W7Ti (P-4m2, tetragonal) by PBE → formation enthalpy 0.05 eV atom⁻¹
2H-CuAlO2 (P63/mmc) by HSE06 → calculated band gap 3.54 eV
cubic ZnTe, at a pressure of 1 GPa by LAK → calculated min. direct gap 1.861 eV; vs experiment: ZnTe (F-43m) at ambient pressure: band gap 2.3 eV (300 K)
CaGaC (P4/nmm, tetragonal) by BLYP → average DOS within approximately ±0.2 eV of the Fermi level 0.859 states/eV per atom
loellingite FeAs2, at a pressure of 20 GPa by GW (G0W0@PBEsol) → calculated band gap 0.53 eV; vs experiment: FeAs2 (marcasite, Pnnm) at ambient pressure: band gap 0.2 eV
wurtzite MgS by PBEsol (remark: doubtful) → coefficient of linear expansion at room temperature averaged over the three principal axes 4.225 10⁻⁶/K; vs experiment: MgS (cubic, Fm-3m): linear thermal expansion coefficient 14.6 10⁻⁶/K
wurtzite AlN, at a pressure of 1.5 GPa by PBEsol → cell parameter a 3.107 angstrom, length of lattice vector c 4.970 angstrom, ρ_calc 3.277 g cm⁻³, average nearest-neighbor distance 1.887 angstrom, shortest Al–neighbor distance in the first coordination shell 1.887 angstrom, longest Al–X distance (X = first-shell neighbor) 1.899 angstrom; vs experiment: AlN (wurtzite, P63mc) at ambient pressure: a = 3.112, c = 4.982 Å, density 3.26 g/cm³ (300 K)
V2WCN2 (P3m1, trigonal) by PBEsol → bulk modulus 364 GPa
α-GaN, at a pressure of 9 GPa by PBEsol → volume strain εV -4.193 %
PbZn2S2Se (I-4m2, tetragonal) by PBEsol → atomic volume 24.7 Å^3/atom
antifluorite Li2Te (Fm-3m), +2.4% uniaxial strain along [111], other dimensions held by GLLB-SC → calculated band gap 4.28 eV
Li2ZnGe (F-43m, cubic) by PBEsol → atomic volume 14.0 Å^3/atom; vs experiment: volume 14.28 Å³/atom (diffraction)
B2 AuZn (Pm-3m), at 10 GPa by r2SCAN → bulk resistivity at room temperature 6.1 micro-ohm cm; vs experiment: AuZn (Pm-3m) at ambient pressure: resistivity 7.9 μΩ cm (298 K)
HfMoCO (P3m1, trigonal) by PET-OMAD-S (machine-learned potential) → bulk modulus 242 GPa
MoTaCN (P4/mmm, tetragonal) by SCAN → average DOS within approximately ±0.2 eV of the Fermi level 0.579 states/eV per atom, average Fermi velocity 5.790 10⁵ m/s
LiIn2Ge (Fm-3m) by r2SCAN → atomic volume 21.9 Å^3/atom
stishovite (SiO2) (P42/mnm) by TASK → directional harmonic mean hole mass ⟨1/mh*⟩⁻¹ 1.162 m₀
Li (Fm-3m, cubic) by PBEsol → cell parameter a 4.326 angstrom, ρ_calc 0.570 g cm⁻³, average nearest-neighbor distance 3.059 angstrom, shortest Li–neighbor distance in the first coordination shell 3.059 angstrom, longest Li–X distance (X = first-shell neighbor) 3.059 angstrom; vs experiment: a = 4.4 Å (fcc), density 0.5445 g/cm³ (ccp, 78 K)
3C-SiC (F-43m), +3% uniaxial strain along [111] by r2SCAN → strain-induced change in total energy 15.56 meV/atom, applied uniaxial stress (σ > 0 for tension) 15.78 GPa
rock-salt ScSb (Fm-3m, cubic), biaxially strained by +1% in the (110) plane by PBE → atomic volume 25.7 Å^3/atom; vs experiment: unstrained ScSb (Fm-3m): volume 24.87 Å³/atom (diffraction)
Na2HgO2 (I4/mmm, tetragonal), biaxially strained by -4.5% in the (001) plane by r2SCAN → atomic volume 14.1 Å^3/atom; vs experiment: unstrained Na2HgO2 (I4/mmm): volume 15.58 Å³/atom (diffraction)
PbFBr (P4/nmm, tetragonal) by PBEsol → modulus of rigidity (Hill average) 18.84 GPa, VRH Young's modulus 49.88 GPa, elastic stiffness constant C11 80.38 GPa, elastic stiffness constant C12 43.71 GPa, elastic stiffness constant C13 38.82 GPa
BN (F-43m), -2.4% uniaxial strain along [110] by PBEsol → directional harmonic mean hole mass ⟨1/mh*⟩⁻¹ 0.533 m₀, strain-induced change in total energy 10.64 meV/atom, applied uniaxial stress (σ > 0 for tension) -23.41 GPa
AlBP2 (P-4m2) by PET-OMAD-S (machine-learned potential) (remark: without LO-TO splitting) → ω_max(Γ) 654 cm^-1